{"formula": "orthorhombic Cs2HgCl4", "sg": "P2_12_12", "xc": "r²SCAN+rVV10", "calculated direct gap Eg^dir [eV]": 3.56}
{"formula": "Ag2BeGeO4", "sg": "I-4", "xc": "HSE06", "calculated direct gap Eg^dir [eV]": 2.52}
{"formula": "monoclinic WO3", "sg": "P2_1/c", "xc": "r²SCANh", "calculated direct gap Eg^dir [eV]": 3.07, "calculated band gap with SOC [eV]": 3.02, "ρ_calc [g/cc]": 7.28, "expt.": "WO3 (monoclinic, P21/c): band gap 2.8 eV; WO3 (phase not stated): band gap 2.8 eV (orthorhombic); WO3 (triclinic, P-1): density 7.27 g/cm³ (calculated from X-ray cell, X-ray powder diffraction)"}
{"formula": "orthorhombic LiCu5HfWTe8", "sg": "Imm2", "xc": "HSE06", "calculated direct gap Eg^dir [eV]": 1.32, "ρ_calc [g/cc]": 6.25}
{"formula": "monoclinic Pb2SnGeTe4", "sg": "Cm", "xc": "HSE06", "calculated direct gap Eg^dir [eV]": 1.01, "ρ_calc [g/cc]": 7.13}
{"formula": "cubic Cs2Mg8Te9", "sg": "Pm-3m", "xc": "HSE06", "calculated direct gap Eg^dir [eV]": 1.77}
{"formula": "monoclinic BaCu6O4", "sg": "P2_1/c", "xc": "r²SCANh", "calculated direct gap Eg^dir [eV]": 2.26, "calculated band gap with SOC [eV]": 2.24, "ρ_calc [g/cc]": 6.04, "signed distance to the hull of all other phases (positive above) [meV/atom]": 44}
{"formula": "trigonal TbCuTe2", "sg": "P3m1", "xc": "HSE06", "remark": "4f levels left out", "calculated direct gap Eg^dir [eV]": 2.03, "calculated band gap with SOC [eV]": 0.81}
{"formula": "GeAs", "sg": "Pnnm", "xc": "HSE06", "calculated direct gap Eg^dir [eV]": 1.39, "ρ_calc [g/cc]": 4.08, "signed distance to the hull of all other phases (positive above) [meV/atom]": 21, "expt.": "GeAs (monoclinic layered, C2/m): band gap 0.8 eV (single crystal, 77 K, scanning tunnelling spectroscopy); GeAs (tetragonal high-pressure phase (distorted NaCl), quenched, I4mm): density 6.1 g/cm³ (X-ray density)"}
{"formula": "Cs3LiHfO4", "sg": "P21/m", "xc": "HSE06", "calculated direct gap Eg^dir [eV]": 3.32, "calculated band gap with SOC [eV]": 3.29, "ρ_calc [g/cc]": 4.55, "signed distance to the hull of all other phases (positive above) [meV/atom]": 34}
{"formula": "trigonal YCuZnAs2", "sg": "P3m1", "xc": "HSE06", "calculated direct gap Eg^dir [eV]": 1.17}
{"formula": "Ag2HgSiSe3S", "sg": "Cm", "xc": "HSE06+D3", "calculated direct gap Eg^dir [eV]": 1.33, "ρ_calc [g/cc]": 6.23, "signed distance to the hull of all other phases (positive above) [meV/atom]": 40}
{"formula": "orthorhombic Ca3YGe2SbTeO14", "sg": "Pmna", "xc": "HSE06", "calculated direct gap Eg^dir [eV]": 4.26, "ρ_calc [g/cc]": 5.31, "signed distance to the hull of all other phases (positive above) [meV/atom]": 14}
{"formula": "cubic Cs2SnH6", "sg": "Fm-3m", "xc": "HSE06", "calculated direct gap Eg^dir [eV]": 3.11}
{"formula": "gamma-TeO2", "xc": "HSE06", "calculated direct gap Eg^dir [eV]": 4.47, "expt.": "TeO2 (alpha-TeO2 (paratellurite), P41212): smallest direct gap 3.79 eV (powder, diffuse reflectance spectroscopy)"}
{"formula": "tetragonal Ag2MgGeTe4", "sg": "I-4", "xc": "HSE06", "calculated direct gap Eg^dir [eV]": 1.15, "ρ_calc [g/cc]": 5.32, "signed distance to the hull of all other phases (positive above) [meV/atom]": -4}
{"formula": "monoclinic TiWMoO8", "sg": "P2_1", "xc": "HSE06", "calculated direct gap Eg^dir [eV]": 2.97}
{"formula": "monoclinic CdAl3SiN5", "sg": "P2_1", "xc": "HSE06", "calculated direct gap Eg^dir [eV]": 4.16, "calculated band gap with SOC [eV]": 3.99}
{"formula": "Ba2CeO4", "sg": "Pbam", "xc": "HSE06", "calculated direct gap Eg^dir [eV]": 4.26}
{"formula": "triclinic GaAl3O6", "sg": "P-1", "xc": "HSE06", "calculated direct gap Eg^dir [eV]": 5.94, "expt.": "GaAl3O6 (alloy, R-3c): band gap 7.88 eV (film, XPS energy-loss onset)"}
{"formula": "monoclinic Ru2SeS3", "sg": "P2_1", "xc": "HSE06", "calculated direct gap Eg^dir [eV]": 1.79}
{"formula": "zinc-blende MgSe", "sg": "F-43m", "xc": "HSE06", "calculated direct gap Eg^dir [eV]": 3.67, "calculated band gap with SOC [eV]": 3.53, "expt.": "band gap 4.05 eV (zinc blende, 300 K), band gap 4.0 eV (zincblende)"}
{"formula": "orthorhombic RhSiSe", "sg": "Pbca", "xc": "HSE06", "calculated direct gap Eg^dir [eV]": 1.28}
{"formula": "rhombohedral AlSi4C4N", "sg": "R3m", "xc": "HSE06", "calculated direct gap Eg^dir [eV]": 4.76}
{"formula": "Ag2PdO3", "sg": "R32", "xc": "HSE06", "calculated direct gap Eg^dir [eV]": 1.49}
{"formula": "monoclinic AgScV2Te4", "sg": "P2_1/m", "xc": "HSE06", "calculated direct gap Eg^dir [eV]": 1.51}
{"formula": "orthorhombic Ca2SnO4", "sg": "Pbam", "xc": "HSE06", "calculated direct gap Eg^dir [eV]": 4.57, "expt.": "band gap 5.05 eV"}
{"formula": "rhombohedral Ge4Te3S", "sg": "R3m", "xc": "HSE06", "calculated direct gap Eg^dir [eV]": 0.35}
{"formula": "tetragonal Cd2PI", "sg": "I-42d", "xc": "r²SCAN+rVV10", "calculated direct gap Eg^dir [eV]": 1.57}
{"formula": "orthorhombic LiGe3N4", "sg": "Pbca", "xc": "HSE06", "calculated direct gap Eg^dir [eV]": 4.00}
{"formula": "orthorhombic Mg(XeF2)2(BF4)2", "sg": "Fdd2", "xc": "r²SCAN+rVV10", "calculated direct gap Eg^dir [eV]": 4.04}
{"formula": "monoclinic YCu3Sc2S6", "sg": "P2/m", "xc": "r²SCAN", "calculated direct gap Eg^dir [eV]": 1.52}